First-principles data

Formula  Symmetry  System  Theory  Cell volume per atom [Å^3/atom]  observed
W  Im-3m  -0.75% uniaxial strain along [111]  EAM (force field)  15  unstrained W (Im-3m): volume = 15.85 Å³/atom (diffraction)